Simulation summary

PET-OMAD-S (machine-learned potential) predicts that cubic Cd4 S3 Se1 in P$\bar{4}$3m, cubic (ε_[110] = +1%, uniaxial) has a volume per atom of 25.6 Å^3/atom. r2SCAN predicts that cubic Nb1 Ni3 in Pm$\bar{3}$m, cubic (under an applied pressure of 7.5 GPa) has a magnetic moment per atom of 0.23 μB per atom. PBE gives trigonal Co1 Ni1 Te2 in P$\bar{3}$m1, trigonal (under an applied pressure of 10 GPa) an average DOS within approximately ±0.2 eV of the Fermi level of 0.695 states/eV per atom and a ⟨v$_{F}$⟩ of 3.614 10⁵ m/s. PBE predicts that rhombohedral Mo1 N5 Ti4 in R$\bar{3}$m, rhombohedral has an enthalpy of formation of -1.42 eV atom⁻¹. SCAN predicts that monoclinic NiPS$_{3}$ (nickel phosphorus trisulfide) in C2/m, monoclinic ((001) plane strained biaxially by -0.5%) has a magnetic moment per atom of 0.00 μB per atom. rev-vdW-DF2 gives hexagonal PbS (lead sulfide) in P6$_{3}$mc, hexagonal (remark: without LO-TO splitting) a highest-frequency Γ mode without LO–TO splitting of 237 cm⁻¹. As measured, PbS (Fm-3m) has a highest zone-centre phonon of 65 cm⁻¹ (at 300 K). AM05 predicts that trigonal Cu2 O4 Sn1 Zn1 in P$\bar{3}$m1, trigonal (ε$_{biax}$ = +2.25% in the (0001) plane, all other strains zero) has a magnetic moment per atom of 0.00 μB per atom. MACE-MPA-0 (machine-learned potential) predicts that MgCdSn2O6 in R3 has a C44 of 42.41 GPa, a ν (Hill average) of 0.316, a polycrystalline longitudinal sound velocity of 5.794 km s⁻¹, a v$_{t}$ (polycrystal) of 3.008 km s⁻¹ and a Debye temperature from elastic constants of 431.8 K.